First-principles data

Task: estimate the B3LYP result for In5NP4 (Imm2).
Answer: calculated smallest direct gap 0.677 eV

Task: estimate the optB88-vdW result for GaCuOS (R-3m).
Answer: density of states within about 0.2 eV of the Fermi level 0.151 states/eV per atom

Task: estimate the GGA-PBEsol result for Si2ZrTiO8 (Imm2) (remark: without LO-TO splitting).
Answer: highest zone-center phonon 883 cm-1

Q: What does r²SCAN give for MgZr3N (Pmmm) (remark: without LO-TO splitting)?
A: The highest zone-center phonon is 564 cm-1.

Q: What does GGA-PBEsol give for BeZnSTe (R3m) (-0.8% uniaxial strain parallel to [0001])?
A: The volume is 21 Å³/atom.

Task: estimate the optB88-vdW result for Ba2Ag2SeTeF2 (P4mm) (biaxial ε∥ = -1.5%, (100) plane).
Answer: volume 24 Å³/atom

Q: What does HSE give for BaSrCrTaO6 (F-43m) (P = 2 GPa) (remark: not the ground state; without LO-TO splitting)?
A: The highest zone-center phonon is 860 cm-1.

Task: estimate the HSE result for chalcopyrite BeGeN2 (biaxial ε∥ = -0.8%, (100) plane).
Answer: calculated smallest direct gap 4.455 eV
Measurements on unstrained BeGeN2 (Pmc21) find a band gap of 4.9 eV (powder, diffuse reflectance).